GGA-PBE run on NaCl-type BaO finished: volume = 21.6 Å³ per atom
PET-OMAD-S (machine-learned potential) run on TaMo in Pm-3m finished: volume = 16.3 Å³ per atom
GGA-PBEsol run on trigonal HfSiC2 in #156, under biaxial strain of -1.6% in the (0001) plane finished: volume = 12.8 Å³ per atom
PET-OMat-S (machine-learned potential) run on CrB-type NbB in #63 finished: volume = 11.6 Å³ per atom [experiment: volume 11.39 Å³/atom (diffraction)]
PET-OMAD-S (machine-learned potential) run on β-SrSi2 in I41/amd finished: volume = 22.0 Å³ per atom [experiment: volume 22.63 Å³/atom (diffraction)]
GGA-PBEsol run on B2 YZn in Pm-3m, -1.5% uniaxial strain along [001] finished: volume = 21.7 Å³ per atom [experiment: unstrained YZn (Pm-3m): volume 22.56 Å³/atom (diffraction)]
DFT-LDA run on A15 V3Au in Pm-3n finished: volume = 13.5 Å³ per atom [experiment: V3Au (Pm-3m): volume 15.57 Å³/atom (diffraction)]
GGA-PBEsol run on zinc-blende CdS in F-43m finished: volume = 24.6 Å³ per atom [experiment: volume 24.81 Å³/atom (diffraction)]
MACE-MPA-0 (machine-learned potential) run on NbMo3N4 in P-6m2 finished: volume = 10.2 Å³ per atom
r²SCAN run on beta-brass (CuZn) in Pm-3m finished: volume = 12.4 Å³ per atom [experiment: volume 12.77 Å³/atom (diffraction)]
r²SCAN run on cubic copper zinc phosphide CuZnP in #216 finished: volume = 14.9 Å³ per atom
r²SCAN run on α-Ti in P63/mmc finished: volume = 17.3 Å³ per atom [experiment: volume 17.64 Å³/atom (diffraction)]
MACE-MPA-0 (machine-learned potential) run on MoSi2-type Ti2Pd, under biaxial strain of +1.5% in the (001) plane finished: volume = 16.2 Å³ per atom [experiment: unstrained Ti2Pd (I4/mmm): volume 16.00 Å³/atom (diffraction)]
DFT-LDA run on Heusler YPd2Sn finished: volume = 18.2 Å³ per atom [experiment: volume 18.81 Å³/atom (diffraction)]
MS2 run on rock-salt MgS in Fm-3m finished: volume = 17.5 Å³ per atom [experiment: volume 17.61 Å³/atom (diffraction)]
GFN1-xTB (tight binding) run on CuAu-ordered Ga2PAs in #115, under biaxial strain of +1.5% in the (001) plane finished: volume = 23.5 Å³ per atom